## SnPbGe2 [Pmc2_1], (001)-plane biaxial strain: +1.6%, cell clamped out of plane
r2SCAN meta-GGA results
remark: without LO-TO splitting
top optical phonon: 216 cm⁻¹

## AgCuIn2Te4 [I-4], at 4 GPa
r2SCAN meta-GGA results
remark: without LO-TO splitting
top optical phonon: 193 cm⁻¹

## NiZn2Al6 [P-62m]
HISS results
remark: without LO-TO splitting
top optical phonon: 333 cm⁻¹

## BaSrCrTaO6 [F-43m]
DFT (PBEsol) results
remark: not the ground state; without LO-TO splitting
top optical phonon: 810 cm⁻¹

## BaNbCuAs2 [I-4m2]
DFT (PBEsol) results
remark: without LO-TO splitting
top optical phonon: 273 cm⁻¹

## LiBaBi [P-6m2]
rev-vdW-DF2 results
remark: without LO-TO splitting
top optical phonon: 327 cm⁻¹

## SbAu3 [Pmmn]
DFT (PBEsol) results
remark: without LO-TO splitting
top optical phonon: 141 cm⁻¹

## MnAlSn [Pnma]
r2SCAN meta-GGA results
remark: without LO-TO splitting
top optical phonon: 384 cm⁻¹

## SrPb3Te4 [Cmmm]
PET-OMat-S (machine-learned potential) results
remark: without LO-TO splitting
top optical phonon: 116 cm⁻¹

## BaPdAlGa [R3m]
PET-MAD-S 1.6 (machine-learned potential) results
remark: without LO-TO splitting
top optical phonon: 262 cm⁻¹

## half-Heusler HfRhSb [F-43m]
DFT-LDA results
remark: without LO-TO splitting
top optical phonon: 210 cm⁻¹

## Mg3Sc4Rh [P4/mmm]
DFT (PBEsol) results
remark: without LO-TO splitting
top optical phonon: 270 cm⁻¹

## MgGa2PbN4 [I-42m]
r2SCAN meta-GGA results
remark: without LO-TO splitting
top optical phonon: 612 cm⁻¹

## ZrIr2In [Pmmm]
DFT (PBEsol) results
remark: without LO-TO splitting
top optical phonon: 254 cm⁻¹

## Na2Mg2PAs [P4mm]
PET-OMAD-S (machine-learned potential) results
remark: without LO-TO splitting
top optical phonon: 336 cm⁻¹

## Sc2ZnIn [Fm-3m]
DFT (PBEsol) results
remark: without LO-TO splitting
top optical phonon: 218 cm⁻¹

## RbLi2InBr5Cl [P1], at a pressure of 1 GPa
r2SCAN meta-GGA results
remark: without LO-TO splitting
top optical phonon: 296 cm⁻¹

## TaRhPtZn [I-4m2]
HSE06 hybrid DFT results
remark: without LO-TO splitting
top optical phonon: 206 cm⁻¹

## zinc blende aluminium arsenide [F-43m]
PET-OMAD-S (machine-learned potential) results
remark: without LO-TO splitting
top optical phonon: 350 cm⁻¹
measured: highest zone-centre phonon = 363 cm⁻¹ (zinc blende, Raman)

## LiCd2InS4 [I-42m]
HSE06 hybrid DFT results
remark: without LO-TO splitting
top optical phonon: 341 cm⁻¹

## InAl2P2N [I-4m2]
PET-OMat-S (machine-learned potential) results
remark: without LO-TO splitting
top optical phonon: 471 cm⁻¹

## Be4Mg3Se2Te5 [R3m]
PET-MAD-S 1.6+D3(BJ) (machine-learned potential) results
remark: without LO-TO splitting
top optical phonon: 525 cm⁻¹

## Ba2TlSbO6 [I4/m], at a pressure of 12 GPa
PET-OMAD-S (machine-learned potential) results
remark: without LO-TO splitting
top optical phonon: 756 cm⁻¹

## NbVW [P-3m1], +5.4% shear strain between [0001] and [1-100]
HISS results
remark: doubtful: it relaxed to a cell whose proportions differ from the given one's by over 8%; without LO-TO splitting
top optical phonon: 299 cm⁻¹

## scheelite-type barium tungsten oxide
r2SCAN meta-GGA results
remark: without LO-TO splitting
top optical phonon: 938 cm⁻¹
measured: highest zone-centre phonon = 924 cm⁻¹ (scheelite, tetragonal, powder, Raman)

## PbCd4S3Se2 [C2/m]
PET-OMat-S (machine-learned potential) results
remark: without LO-TO splitting
top optical phonon: 219 cm⁻¹

## Fe2BC [Amm2]
DFT (PBEsol) results
remark: without LO-TO splitting
top optical phonon: 767 cm⁻¹

## Sc2CdGa [Fm-3m]
DFT-LDA results
remark: without LO-TO splitting
top optical phonon: 224 cm⁻¹

## ZrCu2Ga2 [I4/mmm]
HSE06 hybrid DFT results
remark: without LO-TO splitting
top optical phonon: 290 cm⁻¹

## Ba3NiO4 [R-3c], uniaxial strain ∥ [11-20]: -1.2%
MACE-MPA-0+D3(BJ) (machine-learned potential) results
remark: without LO-TO splitting
top optical phonon: 482 cm⁻¹

## IrSnTe [P2_1/c], -1.5% (001) biaxial strain
DFT (PBEsol) results
remark: without LO-TO splitting
top optical phonon: 233 cm⁻¹

## Heusler TaCo2Ga
HSE06 hybrid DFT results
remark: without LO-TO splitting
top optical phonon: 237 cm⁻¹